Simulation summary

At the LDA level, Ga₃Al₂As₄Bi (R3m) shows a volume of 23.9 Å³/atom.

At the PBE+D3(BJ) level, GeSSe (P3m1) shows a bulk modulus of 39 GPa.

According to PBE, HfZrPb₂O₆ (R3m) (remark: without LO-TO splitting) has a highest zone-center phonon frequency of 776 cm-1.

According to GW (G₀W₀@PBE), BN (P-6m2) has a calculated band gap of 5.95 eV. When it is measured, the optical gap is 6.04 eV (deep-UV cryogenic micro-photoluminescence of the exciton).

According to MACE-MPA-0+D3(BJ) (machine-learned potential), AlIn₂PAs₂ (Cm) (at 2 GPa) has a volume of 24.9 Å³/atom.

According to AM05, CaTiMoO6 (P312) (remark: doubtful: it includes the strain energy of another functional's geometry) has a formation energy of -2.62 eV/atom.

At the HSE06@PBE level, LuLaO₃ (P3m1) (+1.6% axial strain in the [0001] direction) shows a calculated band gap of 5.98 eV. Experiment gives LuLaO3 (Pnma) an optical gap of 5.6 eV (at an unstated temperature, on a single crystal).

At the PBEsol level, alpha-Si₃N₄ (-0.8% axial strain in the [0001] direction) shows an energy relative to the unstrained cell of 0.844 meV/atom and a uniaxial stress, positive in tension of -3.099 GPa.

At the SevenNet-l3i5 (machine-learned potential) level, AgNa₃S₂ (Ibam) (+1% equibiaxial strain in (001)) shows a volume of 24.0 Å³/atom. Experiment gives unstrained AgNa3S2 (Ibam) a volume of 23.06 Å³/atom (diffraction).

At the HSE06@PBE level, SnSi₅C₆ (C2) shows a calculated smallest direct gap of 2.352 eV.

According to LDA, MoSTe (R3m) (-3% biaxial strain in the (0001) plane) has a calculated smallest direct gap of 0.992 eV.

At the PBEsol level, a sheet of Al2NCl shows an ionization energy of 5.41 eV.

At the PBEsol level, cristobalite-like GeSe₂ (I-42d) (-0.8% axial strain in the [100] direction) shows a calculated band gap of 1.30 eV. In experiments on unstrained GeSe2 (amorphous), the optical gap is 2.2 eV (optical absorption).

At the revPBE level, CuZr (Pm-3m) (remark: doubtful) shows a net magnetic moment of 0.20 μB/atom.

At the revPBE level, WRuCN (Pmn2₁) shows a density of states within about 0.2 eV of the Fermi level of 0.401 states/eV per atom.

At the GFN1-xTB (tight binding) level, SnGeC₆ (P-42m) shows a mean electron effective mass of 0.39 m_e.

At the PBE level, TiSi2C2Sn (P3m1) (at 8 GPa) shows a density of states within about 0.2 eV of the Fermi level of 0.416 states/eV per atom and a largest spin moment on one atom of 0.123 μB.

According to HSE06, Hf₂SSe₃ (P3m1) (+2.4% axial strain in the [11-20] direction) has a calculated band gap of 1.12 eV. In experiments on unstrained Hf2SSe3 (alloy, P-3m1), the band gap is 1.35 eV (300 K, optical absorption edge).

According to revPBE, CdPbS₂O₆ (Pm) has a calculated smallest direct gap of 3.359 eV.

According to PBEsol, NaCl-type LiH ([111] axis strained by +1.6%, remaining dimensions unchanged) has a static dielectric constant of 14.4. In experiments on unstrained LiH (Fm-3m), the static permittivity is 12.9 (298 K, lithium-7 isotope).

According to r2SCAN, Sr2HfFeO6 (Fm-3m) (+1.6% biaxial strain in the (001) plane, other dimensions held) has a mean distance to the nearest neighbour of 2.106 Å, a shortest distance from Fe to its first shell of neighbours of 1.882 Å and a longest distance from Fe to its first shell of neighbours of 1.946 Å.

At the PBE level, SrCa2F6 (I4/mmm) (-1% biaxial strain in the (001) plane) shows a lowest optical phonon at the zone centre (negative if imaginary) of 97.92 cm⁻¹, a mean electronic relative permittivity of 2.263, a long-wavelength refractive index (mean over directions) of 1.504 and a birefringence (extraordinary less ordinary index) of 0.008.

At the SevenNet-0 (machine-learned potential) level, Zr₂PbBaO₆ (Pmm2) shows a bulk modulus of 128 GPa.

According to PET-OMat-S (machine-learned potential), Ti2RhGa (Pmmm) has a bulk modulus of 142 GPa.